Task: estimate the DFT (PBEsol) result for the (100) face of tetragonal LaOSbZn (P4/nmm, no. 129) (thickness t = 8.4 Å).
Answer: E_vac − E_CBM 2.49 eV

Q: What does MS2 give for P substituting for S in rock-salt MgS (Fm-3m) (1 in 27)?
A: The total magnetic moment per cell is 1 μB and the maximum site-projected spin moment is 0.256 μB.

Q: What does r2SCAN meta-GGA give for antimony incorporated on the sulfur sublattice (site 2 of 3) in orthorhombic Cd8S7Se (Cmmm, no. 65) (substituted fraction x = 1/14)?
A: The lattice constant a is 7.822 Å, the lattice parameter b is 22.18 Å, the c is 3.903 Å, the mean distance between the dopant and its 6 nearest neighbours is 2.871 Å and the relative change in volume per atom is 2.291 %.

Task: estimate the PBE+D3(BJ) result for trigonal tellurium (P3121, no. 152).
Answer: volume per atom 32.2 A^3/atom
When it is measured, the volume is 34.00 Å³/atom (diffraction).

Task: estimate the DFT-LDA result for tetragonal yttrium orthovanadate (I41/amd, no. 141).
Answer: formation energy from the elements -3.33 eV atom⁻¹

Q: What does DFT (PBE) give for cubic BaNbO6SrTi (F-43m, no. 216) (remark: doubtful: it includes the strain energy of another functional's geometry)?
A: The formation energy from the elements is -3.00 eV atom⁻¹.

Q: What does DFT (PBEsol) give for trigonal AsClTi (P3m1, no. 156) (remark: doubtful: it includes the strain energy of another functional's geometry)?
A: The formation energy from the elements is -0.95 eV atom⁻¹.

Task: estimate the DFT-LDA result for an isolated sheet of beta-gallium selenide (4L).
Answer: ionization potential 5.45 eV
In experiments on GaSe (P-6m2), the ionisation energy is 5.4 eV (ultraviolet photoemission in ultrahigh vacuum).